r²SCAN predicts that RuCoNi (space group C2/m) has a smallest interatomic separation of 2.438 Å.
r²SCAN gives a Nb atom occupying an Al lattice site in WAlO4 (space group C2/m) (substituted fraction x = 1/8) a lattice parameter a of 9.235 Å, a b lattice parameter of 5.695 Å, a c-axis lattice parameter of 4.616 Å, a doped-site bond distance d_avg, averaged over the 6 nearest neighbours of 1.987 Å and a volume change per atom of 2.134 %.
r2SCAN+rVV10 predicts that a W atom occupying a vanadium lattice site (next to 3 Ge and 7 Si) in V2Mo2Ge3Si5 (space group Amm2) (substituted fraction x = 1/6) has a substitutional energy of 0.30 eV.
r²SCAN gives ZnCd5B2P2O14 (space group P1) a mean atomic volume of 12.9 Å³/atom.
MVS gives La2Pd2In (100) (space group P4/mbm) (slab thickness = 3.9 Å) a computed VBM–CBM gap of 0.00 eV.
HSE gives Ca3Ag2Zn (101) (space group P4/mmm) (slab thickness = 6.9 Å) a computed VBM–CBM gap of 0.00 eV.
BEEF-vdW predicts that neutral antisite Si on the Ni sublattice (next to 8 Ni and 4 Si) in Ni5Ga2Si (space group I4/mmm) (simulation box of 32 atoms) (remark: doubtful: the average over energy may be far from the value at the Fermi level itself, and can even change the other way) has an electronic density of states near the Fermi level (within about 0.4 eV) of 0.534 states/eV per atom.
vdW-DF2 predicts that Sr2O5I (space group C2) (remark: doubtful: it includes the strain energy of another functional's geometry) has a ΔHf of -1.71 eV/atom.
r²SCAN gives a Cl atom occupying a B lattice site in YB (space group R-3m) (substituted fraction x = 1/14) a lattice parameter a of 3.519 Å, a c-axis lattice parameter of 20.59 Å, a doped-site bond distance d_avg, averaged over the 3 nearest neighbours of 2.675 Å and a volume change per atom of 6.791 %.
PET-MAD-S 1.6 (machine-learned potential) predicts that ScSnTe (space group P4/nmm) has a mean atomic volume of 25.2 Å³/atom.
SevenNet-l3i5 (machine-learned potential) gives a Pt atom occupying a Ni lattice site (site 1 of 3) in CoNi3CuAl5 (space group P4mm) (substituted fraction x = 1/12) a substitutional energy of -0.55 eV.
GGA-PBEsol gives V2Mo13 (001) (space group P-1) (slab thickness = 12.7 Å) a vacuum work function of 3.86 eV.
r2SCAN+rVV10 predicts that W substituting for Sn (6-fold site) in Sn3O4 (space group P21/c) (1 in 12) (remark: doubtful: the moment doesn't fit the electron count, so bands are partly filled on this k-mesh) has a total spin magnetic moment of the cell of 1.778 μ_B and a maximum atom-resolved spin moment of 0.859 μ_B.
OFR2 gives a Ta atom occupying an Ag lattice site in β-silver aluminate (substituted fraction x = 1/8) (remark: doubtful: it includes the strain energy of another functional's geometry) a substitutional energy of 0.53 eV.
GGA-PBEsol predicts that CsSrBiBr6 (11-20) (space group P312) (slab thickness = 7.6 Å) has an average nearest-neighbor distance of 2.934 Å, a geometric slab thickness excluding atomic radii of 7.119 Å and a smallest interatomic separation of 2.691 Å.
r²SCAN gives Y2PdSe (11-20) (space group R-3m) (slab thickness = 7.9 Å) an E_surf of 1.01 J/m^2.
HSE predicts that a Si atom occupying a vanadium lattice site in high-pressure δ-vanadium pentoxide (substituted fraction x = 1/8) has a computed largest eigenvalue gap in the neighborhood of the Fermi level of 2.536 eV, a computed E_LUMO − E_HOMO of 2.536 eV, a total spin magnetic moment of the cell of 1 μ_B and a maximum atom-resolved spin moment of 0.805 μ_B. Measurements on undoped V2O5 (Pmmn) find an optical gap of 2.31 eV (powder, diffuse reflectance).
GGA-PBEsol predicts that gamma′-trinickel aluminide (space group Pm-3m) has an electronic density of states near the Fermi level (within about 0.4 eV) of 0.955 states/eV per atom and a maximum atom-resolved spin moment of 0.252 μ_B. Experimentally, it has an ordered moment of 0.075 μB (cubic Cu3Au type (L1_2), for Ni, magnetisation).
GGA-PBEsol gives As substituting for Ni (site 2 of 2) in La4Ni3O8 (space group I4/mmm) (1 in 6) an electronic density of states near the Fermi level (within about 0.4 eV) of 0.256 states/eV per atom, a spin polarization P close to the Fermi level of -23.66 %, a total spin magnetic moment of the cell of 1.623 μ_B and a maximum atom-resolved spin moment of 0.748 μ_B.
HSE12s gives Sn3CuO4 (space group Amm2) an electronic density of states near the Fermi level (within about 0.2 eV) of 0.168 states/eV per atom.
HSE predicts that the (10-10) surface of Y3MnAl3Ge2 (space group P-62m) (6.0 Å film) (remark: not the ground state) has an electronic density of states near the Fermi level (within about 0.2 eV) of 0.264 states/eV per atom, a spin polarization P close to the Fermi level of -52.79 % and a maximum atom-resolved spin moment of 3.994 μ_B.
HSE06+D3(BJ) gives a sheet of HfTiSnS6 (space group Cm) (3 layers) a computed VBM–CBM gap of 1.45 eV.
HSE gives neutral antisite Rh on the Zr sublattice in Zr3IrRhAuZn3 (space group P3) (27-atom cell, μi = μi(pure element)) (remark: doubtful: it includes the strain energy of another functional's geometry) a formation energy E_f of 1.63 eV.
SevenNet-0 (machine-learned potential) gives the (110) surface of Y2RuNi (space group Fm-3m) (7.1 Å film) an E_surf of 1.07 J/m^2.
GAM predicts that a Ge atom occupying an O lattice site in rhombohedral barium titanate (substituted fraction x = 1/21) (remark: doubtful) has a computed largest eigenvalue gap in the neighborhood of the Fermi level of 1.116 eV. Measurements on undoped BaTiO3 (P4mm) find a band gap of 3.2 eV.
HSE predicts that stannite-type CuZn2InS4 (100) (slab thickness = 13.6 Å) has an ionisation energy of 5.79 eV.
GGA-PBEsol gives CrIrCo2 (space group Cmcm) (remark: without LO-TO splitting) a highest-frequency Γ mode without LO–TO splitting of 292 1/cm.
r2SCAN+rVV10 gives YSi2 (yttrium disilicide) (space group P6/mmm) an electronic density of states near the Fermi level (within about 0.4 eV) of 0.498 states/eV per atom.
r2SCAN+SOC predicts that Pd8ZnIn2 (110) (space group C2/m) (slab thickness = 7.8 Å) has an electronic density of states near the Fermi level (within about 0.2 eV) of 0.414 states/eV per atom.
DFT-LDA gives Ca2Ag (100) (space group I4/mcm) (slab thickness = 14.8 Å) an electronic density of states near the Fermi level (within about 0.2 eV) of 0.781 states/eV per atom.
rVV10 gives H4NCl (space group P-43m) a mean atomic volume of 9.3 Å³/atom.
GGA-PBEsol predicts that ordered Al0.25In0.75O (space group Amm2) has an electron effective mass m* of 0.19 m_e.